Formula, Space group, Case, Method, Remark, Result, experimental value
BeB2S4, I-4, -, r2SCAN meta-GGA, -, average volume per atom 14 Å³/atom, -
GeSeS, P2_1/c, carriers: holes, "HSE06 with spin-orbit coupling where it matters, averaged at 300 K, over all directions", -, ⟨m_h*⟩ (HSE06) 1.25 mₑ, -
FeCoNi2, Cmcm, -, r2SCAN meta-GGA, -, density 8.92 g/cc; E_hull (compound itself excluded from the hull) 41 meV atom⁻¹; cohesive energy of the solid 4.74 eV atom⁻¹, -
Sc6Mg2Zn, I4/mmm, -, DFT-LDA, -, shear modulus of elasticity 27 GPa; Young's modulus (Y) 70 GPa, -
BaSr2PN(11-22), P6_3/mmc, -, r2SCAN meta-GGA, perhaps lowered by a distortion, surface formation energy 0.7 J/m², -
CuTi3S6, R-3, -, HSE06 hybrid DFT, -, magnetization M 0.1 Bohr magnetons per atom, -
Co2Si3P, P-4m2, -, r2SCAN meta-GGA, -, magnetization M 0.0 Bohr magnetons per atom, -
Li3BC2, Cm, -, "r2SCAN, from the optical spectrum", -, Drude plasma frequency 5.29 eV, -
Ca3SnTe4, Cmcm, -, r2SCAN+rVV10, -, average volume per atom 32 Å³/atom, -
NaSrS, P4/nmm, -, r2SCAN meta-GGA, -, magnetization M 0.0 Bohr magnetons per atom, -
Co3Ga3O8, R-3m, -, r2SCAN meta-GGA, -, maximum local magnetic moment 2.76 Bohr magnetons; μ_0M 0.00 T; E(lowest non-FM order) − E(FM) -13 meV per magnetic atom, -
Cs2SrVO4, P2_1/m, -, r2SCAN+U, -, average volume per atom 21 Å³/atom, -
La3Co2NbO9, P2_1/c, -, r2SCAN+U, -, density 6.65 g/cc; E_hull (compound itself excluded from the hull) -3 meV atom⁻¹, -
La3Cu4ScO8, P6_3/mmc, -, r2SCAN meta-GGA, -, formation enthalpy -2.5 eV atom⁻¹, -
K2Hf3O6(O2), Cmcm, -, HSE06 hybrid DFT, -, formation enthalpy -2.8 eV atom⁻¹, -
X2-Y2SiO5, C2/c, -, r2SCAN meta-GGA, -, formation enthalpy -3.7 eV atom⁻¹, formation enthalpy -2868 kJ/mol (high-temperature drop solution calorimetry)
rock-salt VC, Fm-3m, -, r2SCAN meta-GGA, -, density 5.87 g/cc; E_hull (compound itself excluded from the hull) 72 meV atom⁻¹; cohesive energy of the solid 6.68 eV atom⁻¹; DOS(E_F) 0.54 per eV per atom, "density 5.81 g/cm³ (NaCl type, theoretical density), cohesive energy 6.9 eV per atom (cubic, atomization energy from thermochemical data at 298 K)"
Ti4Ag9C3, R-3m, -, "a learned potential, Reuss's bound at 300 K, on a structure that the potential relaxed and DFT didn't", -, Reuss-averaged bulk modulus B_R at room temperature (ML potential) 117.5 GPa, -
KNa2As, Fm-3m, -, r2SCAN+rVV10, -, bulk elastic modulus 25 GPa, -
Ag2BeSiSe4, I-4, -, r2SCAN meta-GGA, -, average volume per atom 22 Å³/atom, -
alpha-Bi2Ti4O11, -, -, "r2SCAN with the gap of HSE06, with independent particles", -, highest principal refractive index n_max (λ → ∞) 2.37; WDD single-effective-oscillator energy E_o 7.0 eV, -
LuCuZnTe3, R3m, (10-17) surface, r2SCAN+rVV10, -, surface formation energy 0.5 J/m², -
BaSrSn(011), Pnma, -, r2SCAN meta-GGA, -, surface formation energy 0.6 J/m², -
Cs8Pt, I4/m, -, "r2SCAN, for the best-conducting or the mean polarisation", -, energy of the lowest-lying plasmon mode for the most conducting or the mean polarization 1.82 eV, -
Bi2HfO4S, P2_1/c, -, r2SCAN+rVV10, -, minimum energy spacing between the highest and second-highest valence bands near the band edge 0.00 eV; minimum eigenvalue of the hole effective-mass tensor 0.50 mₑ; energy separation between the VBM and the opposite-spin valence band edge 0.00 eV; splitting between the top two valence bands at the VBM 0.03 eV, -
Ni3PdO8, R-3m, -, r2SCAN meta-GGA, -, density 5.29 g/cc; E_hull (compound itself excluded from the hull) 23 meV atom⁻¹; cohesive energy of the solid 4.16 eV atom⁻¹, -
TbB12, Fm-3m, -, "r2SCAN, quasi-harmonic to first order", -, "mean linear thermal expansion coefficient at room temperature from r2SCAN 4.0 10⁻⁶/K; mean α_L (r²SCAN, 300–1000 K) 6.5 10⁻⁶/K; average Grüneisen parameter at room temperature (r2SCAN) 0.98; α_V B_T (300 K, r²SCAN) 2.61 MPa/K", linear thermal expansion coefficient 3.2 10⁻⁶/K
AgBr, P4/nmm, -, r2SCAN+rVV10, -, CB to CB+1 separation ΔE at the CBM k-point 1.54 eV; minimum energy spacing between the highest and second-highest valence bands near the band edge 0.22 eV; minimum eigenvalue of the hole effective-mass tensor 1.10 mₑ; largest principal effective mass of holes 2.81 mₑ; energy separation between the VBM and the opposite-spin valence band edge 0.00 eV; splitting between the top two valence bands at the VBM 0.43 eV, AgBr (Fm-3m): hole mass 1.1 m_e
HgZn2Se3, Imm2, -, r2SCAN+rVV10, -, magnetization M 0.0 Bohr magnetons per atom, -
Ba4SrFeOs2O12, C2/m, -, r2SCAN+U, -, calculated bandgap 0.0 eV, -
Li3TaTe4, P-43m, -, r2SCAN meta-GGA, -, r2SCAN electronic dielectric constant 4.18, -
ilmenite-type TiSnO3(0001), R-3, -, r2SCAN+rVV10, -, surface formation energy 0.1 J/m², -